Computed values

olivine Mg₂SiO₄ / r2SCAN / E_form: -3.09 eV atom⁻¹ [experiment: formation enthalpy = -508.2 kcal/mol, or -3.148 eV/atom (olivine, 298 K)]
Na7Ca5O4 (R-3m) / r2SCAN / E_form: -1.54 eV atom⁻¹
tetragonal ordered Na₀.₅Li₀.₅Ba₂O (I422) / r2SCAN+rVV10 / E_form: -1.40 eV atom⁻¹
tetragonal AlAgS₂ (P4̄m2) / r2SCAN+rVV10 / E_form: -0.86 eV atom⁻¹
β-Mg₂Si / HSE06 / E_form: -0.19 eV atom⁻¹ [experiment: formation enthalpy = -67 kJ/mol]
trigonal Mg₆CaB₂ (P3m1) / PBEsol / E_form: -0.04 eV atom⁻¹
monoclinic MgH₂ (C2/m) / HSE06 / E_form: -0.18 eV atom⁻¹ [experiment: MgH2 (rutile, P42/mnm): formation enthalpy = -17.2 kcal/mol (298 K)]
tetragonal PbBa₂ (P4₂/mnm) / rev-vdW-DF2 / E_form: -0.34 eV atom⁻¹ [experiment: PbBa2 (Pnma): formation enthalpy = -201 kJ/mol]